Computed values

β-O2Te; GW (G0W0 from r²SCAN); calculated electronic band gap: 4.4 eV; vs expt.: optical gap 3.7 eV (optical absorption)
CuNiS2 [Pmn2_1, orthorhombic]; r2SCAN; imaginary part of the interband dielectric function at 3 eV: 4.5; imaginary part of the interband dielectric function at 5 eV: 6.2